Simulation summary

## Y₂Ge₂Te₇ (No. 12)
DFT (r2SCAN) results
remark: doubtful: it relaxed to a cell whose proportions differ from the given one's by over 8%
mean atomic volume: 37.0 Å3/atom

## InB₃AsSb₃ (No. 38)
DFT (PBEsol) results
lowest zone-centre optic mode frequency (negative when imaginary): 36.12 cm⁻¹
power reflection coefficient at 589 nm: 40.60 %
refractive index at 589 nm: 4.423
refractive index at 193 nm: 1.128
extinction coefficient κ (λ = 193 nm): 2.713

## CuGaSi₂O₆ (No. 146), -2% biaxial strain parallel to (0001)
BLYP results
calculated E_gap: 0.00 eV

## NiZrO₃ (No. 148)
hybrid DFT (HSE06) results
net spin moment: 0.00 Bohr magnetons per atom

## Zn₂B₂SiO₇ (No. 113)
SevenNet-0 (machine-learned potential) results
lowest zone-centre optic mode frequency (negative when imaginary): 42.55 cm⁻¹

## Ru₄NiCu₅ (No. 156)
DFT (r2SCAN) results
average DOS within approximately ±0.2 eV of the Fermi level: 0.910 states/eV per atom

## Zn2Y (Fd-3m)
PET-OMat-S (machine-learned potential) results
enthalpy of formation: -0.36 eV per atom
observed: Zn2Y (Imma): formation enthalpy = -143.8 kJ/mol (powder, 298 K, zinc vapour pressure by dew point)

## SrCaPtCuAl₄ (No. 1)
PET-OMAD-S (machine-learned potential) results
G_VRH: 38.06 GPa
Young's modulus (Voigt–Reuss–Hill average): 93.00 GPa
highest Γ-point phonon frequency of the simulation cell: 340.5 cm⁻¹
total energy with respect to the Amm2-ordered phase: 3.412 meV/atom
Poisson's ratio (Voigt–Reuss–Hill average): 0.222
longitudinal sound speed in the polycrystalline material: 4.591 km/s

## HI3 (P21/m), at 4.5 GPa
HSE06+D3 results
distance from iodine to the furthest atom in its first coordination sphere: 2.783 angstrom
(V − V_0)/V_0: -32.43 %

## Mg₂RuIn (No. 194)
DFT (PBEsol) results
mean atomic volume: 19.1 Å3/atom

## Hf₃Si₂O₁₀ (No. 166)
DFT (PBEsol) results
CBM effective mass: 1.05 m₀

## MnFeNi₄ (No. 47)
MACE-MPA-0 (machine-learned potential) results
G_VRH: 75.98 GPa
Young's modulus (Voigt–Reuss–Hill average): 196.8 GPa
Poisson's ratio (Voigt–Reuss–Hill average): 0.295
longitudinal sound speed in the polycrystalline material: 5.598 km/s
polycrystalline shear wave velocity: 3.018 km/s
elastic Debye temperature θ_D: 444.8 K

## Ba₄AgP (No. 10)
PET-OMat-S (machine-learned potential) results
compression modulus: 11 GPa

## BaCuSO (Pmmm), +0.75% uniaxial strain along [001]
DFT (r2SCAN) results
cell length a: 4.125 angstrom
b lattice parameter: 4.354 angstrom
unit cell dimension c: 4.485 angstrom
volumetric mass density: 5.132 g/cm^3
average nearest-neighbor distance: 2.399 angstrom
minimum first-shell distance around S: 2.177 angstrom

## SbNO (Cc)
hybrid DFT (HSE06) results
calculated lowest direct band-gap energy E_dir: 3.095 eV
G_VRH: 13.04 GPa
Young's modulus (Voigt–Reuss–Hill average): 32.21 GPa
Poisson's ratio (Voigt–Reuss–Hill average): 0.235
longitudinal sound speed in the polycrystalline material: 3.054 km/s
polycrystalline shear wave velocity: 1.798 km/s

## ZrMoSn2S8 (C2/m)
BEEF-vdW results
average DOS within approximately ±0.4 eV of the Fermi level: 0.458 states/eV per atom

## IrC₆N₆H₃ (No. 162)
DFT (r2SCAN) results
remark: doubtful
hole effective mass m_h* harmonically averaged over directions: 2.561 m₀

## Zr4C2PSe (P-6m2)
DFT (r2SCAN) results
mean atomic volume: 16.2 Å3/atom

## C₁₄H₂₆NiO₆ (No. 2)
HISS results
net spin moment: 0.04 Bohr magnetons per atom

## β-TeO₃
DD-r2SCANH results
calculated E_gap: 3.53 eV
observed: band gap = 3.1 eV (reanalysis of a published diffuse reflectance spectrum)

## Fe₂Au₃Ge (No. 194)
DFT (PBEsol) results
volumetric mass density: 12.80 g/cm^3
average nearest-neighbor distance: 2.481 angstrom
cell length a: 5.539 angstrom
unit cell dimension c: 7.570 angstrom
⟨d⟩ from the Au site to its 12 NNs: 2.851 angstrom

## Cd₅ZnS₂Te₄ (No. 8)
Stillinger-Weber (force field) results
G_VRH: 24.89 GPa
Young's modulus (Voigt–Reuss–Hill average): 64.19 GPa
Poisson's ratio (Voigt–Reuss–Hill average): 0.290
longitudinal sound speed in the polycrystalline material: 3.876 km/s
polycrystalline shear wave velocity: 2.109 km/s
elastic Debye temperature θ_D: 226.1 K

## GdAgS2 (R-3m)
DFT (PBEsol) results
G_VRH: 19.33 GPa
Young's modulus (Voigt–Reuss–Hill average): 53.51 GPa
single-crystal elastic constant C11: 137.7 GPa
single-crystal elastic constant C12: 65.99 GPa
single-crystal elastic constant C13: 56.85 GPa
single-crystal elastic constant C33: 83.44 GPa

## VFeIrNi (No. 47)
PBEsol+SOC results
remark: doubtful
net spin moment: 0.38 Bohr magnetons per atom

## scheelite-type CaMoO₄ (No. 88), +0.8% biaxial strain parallel to (100)
hybrid DFT (HSE06) results
calculated lowest direct band-gap energy E_dir: 5.040 eV
hole effective mass m_h* harmonically averaged over directions: 2.143 m₀
strain energy per atom: 0.526 meV/atom
average in-plane stress (tensile positive): 1.081 GPa
observed: unstrained CaMoO4 (I41/a): band gap = 3.87 eV (powder, optical band gap)

## CdZrO₃ (No. 62)
MACE-MPA-0 (machine-learned potential) results
mean atomic volume: 13.2 Å3/atom

## V₂WSi₆ (No. 21)
DFT (r2SCAN) results
cell length a: 4.580 angstrom
b lattice parameter: 7.906 angstrom
unit cell dimension c: 6.368 angstrom
volumetric mass density: 6.542 g/cm^3
average nearest-neighbor distance: 2.475 angstrom
minimum first-shell distance around W: 2.548 angstrom

## TlPtSbO6 (P312)
MACE-MPA-0 (machine-learned potential) results
enthalpy of formation: -1.07 eV per atom

## Rb₂BaCd₂S₄ (No. 12), in the Cs₂BaCd₂S₄ lattice
hybrid DFT (HSE06) results
remark: doubtful
hole effective mass m_h* harmonically averaged over directions: 1.297 m₀

## Sr₄Ga₆O₁₂S (No. 217), +0.75% biaxial strain parallel to (001)
PET-OMat-S (machine-learned potential) results
mean atomic volume: 19.2 Å3/atom

## Sr₂Pb₄O₄BrCl₃ (No. 1), -1% biaxial strain parallel to (001)
hybrid DFT (HSE06) results
calculated lowest direct band-gap energy E_dir: 3.400 eV

## Hf₅Zn (No. 123)
MACE-MPA-0 (machine-learned potential) results
G_VRH: 40.53 GPa
Young's modulus (Voigt–Reuss–Hill average): 108.6 GPa
single-crystal elastic constant C11: 168.7 GPa
single-crystal elastic constant C12: 67.74 GPa
single-crystal elastic constant C13: 103.4 GPa
single-crystal elastic constant C33: 131.7 GPa